{"compound": "GaAl2P3", "space_group": "I-4m2", "system": "-1.2% uniaxial strain along [001]", "method": "SOGGA11-X", "remark": "doubtful: the pseudopotential, basis or grid may have caused an error", "theoretical band gap [eV]": 3.98}
{"compound": "orthorhombic perovskite yttrium indium oxide", "system": "+1.6% (010) biaxial strain, out-of-plane dimension fixed", "expt.": "unstrained YInO3 (P63cm): band gap = 3.8 eV (powder, diffuse reflectance edge)", "method": "HSE06 hybrid DFT", "theoretical band gap [eV]": 4.04}
{"compound": "NaYS2", "space_group": "R-3m", "expt.": "NaYS2 (R-3m): band gap = 4.01 eV (doped, band edge in photoluminescence excitation)", "method": "DFT-LDA", "theoretical band gap [eV]": 2.12}
{"compound": "KCaI2Br", "space_group": "P1", "system": "(001)-plane biaxial strain: +2%", "method": "GW (G0W0@r2SCAN)", "theoretical band gap [eV]": 6.35}
{"compound": "SeTe2", "space_group": "P1", "method": "HSE06+D3", "theoretical band gap [eV]": 1.16}
{"compound": "TiNbVW", "space_group": "F-43m", "system": "at 6 GPa", "method": "HSE06 hybrid DFT", "theoretical band gap [eV]": 0.00}
{"compound": "In2NAs", "space_group": "R3m", "system": "using the In2NP cell parameters", "method": "HSE03", "theoretical band gap [eV]": 0.00}
{"compound": "Rb2InBiCl6", "space_group": "R3", "method": "r2SCAN+SOC", "theoretical band gap [eV]": 1.53}
{"compound": "Zr2PdNiCu2In2", "space_group": "P-4m2", "method": "HSE06 hybrid DFT", "theoretical band gap [eV]": 0.00}
{"compound": "ordered NaGaTe0.5Se1.5", "space_group": "C2", "method": "HSE06 hybrid DFT", "theoretical band gap [eV]": 2.68}
{"compound": "AgYAl4", "space_group": "Immm", "system": "using the MgYAl4 cell parameters", "method": "HSEsol+SOC", "theoretical band gap [eV]": 0.00}
{"compound": "chalcopyrite CuGaS2", "space_group": "I-42d", "expt.": "band gap = 2.4 eV (chalcopyrite, direct)", "method": "mTASK", "theoretical band gap [eV]": 1.94}
{"compound": "Ti3Te2Se", "space_group": "R32", "method": "HISS", "theoretical band gap [eV]": 0.00}
{"compound": "BaZnTe2O7", "space_group": "Ama2", "method": "HSE06 hybrid DFT", "theoretical band gap [eV]": 3.72}
{"compound": "Sn2TiS2Se4", "space_group": "P-3m1", "method": "HSE06+D3(BJ)", "theoretical band gap [eV]": 0.76}
{"compound": "ordered La2Se1.5S1.5", "space_group": "Pmc2_1", "method": "HISS", "theoretical band gap [eV]": 1.84}
{"compound": "ZrHf3N4", "space_group": "I4/mmm", "method": "DFT (PBEsol)", "theoretical band gap [eV]": 0.00}
{"compound": "CsIrS2", "space_group": "R3m", "method": "HSE06 hybrid DFT", "theoretical band gap [eV]": 2.35}
{"compound": "SiGe", "space_group": "Fmmm", "system": "-1% biaxial strain in the (001) plane", "expt.": "Si0.5Ge0.5 (alloy, amorphous): optical gap = 1.45 eV (film, hydrogenated a-Si,Ge:H, about 50 at.% Ge, glow discharge, Tauc plot)", "method": "r2SCAN meta-GGA", "remark": "doubtful: the gap is so narrow that the bands may be crossed or inverted", "theoretical band gap [eV]": 0.06}
{"compound": "Al3P2As", "space_group": "Imm2", "system": "+0.5% biaxial strain in the (100) plane", "method": "HSE06 hybrid DFT", "theoretical band gap [eV]": 2.11}
{"compound": "Cu2SiSe3", "space_group": "Cmc2_1", "method": "HSE06 hybrid DFT", "theoretical band gap [eV]": 1.74}
{"compound": "chalcopyrite AgGaSe2", "space_group": "I-42d", "system": "at 6 GPa", "expt.": "AgGaSe2 (chalcopyrite, I-42d) at ambient pressure: band gap = 1.8 eV (298 K, direct)", "method": "HSE06 hybrid DFT", "theoretical band gap [eV]": 1.64}
{"compound": "Nb3Al5", "space_group": "Pmmm", "method": "TPSS", "theoretical band gap [eV]": 0.00}
{"compound": "BaBiO2I", "space_group": "I4mm", "method": "DD-r2SCANH", "theoretical band gap [eV]": 3.51}
{"compound": "Ag6AsPS8", "space_group": "Pm", "system": "uniaxial [100] strain of -1.6%", "method": "HSE06 hybrid DFT", "theoretical band gap [eV]": 1.84}
{"compound": "ZrCr5Ga2", "space_group": "P-4m2", "method": "SOGGA11", "theoretical band gap [eV]": 0.00}
{"compound": "MgZn2Ir", "space_group": "Fm-3m", "method": "optB88-vdW", "theoretical band gap [eV]": 0.00}
{"compound": "In2Al2N3Sb", "space_group": "Pmm2", "method": "HSE06 hybrid DFT", "theoretical band gap [eV]": 0.00}
{"compound": "TiCoSi", "space_group": "P-62m", "system": "+2.4% uniaxial strain along [11-20]", "method": "rev-vdW-DF2", "theoretical band gap [eV]": 0.00}
{"compound": "manganese(II) oxide", "space_group": "Cmc2_1", "system": "(001)-plane biaxial strain: -1%", "expt.": "unstrained MnO (Fm-3m): band gap = 3.7 eV", "method": "HSE06 hybrid DFT", "theoretical band gap [eV]": 1.95}
{"compound": "Ba2MgAl2As4", "space_group": "C2/m", "method": "HSE06 hybrid DFT", "theoretical band gap [eV]": 0.89}
{"compound": "MgAg2SnS4", "space_group": "P-42m", "method": "HSE06 hybrid DFT", "theoretical band gap [eV]": 1.63}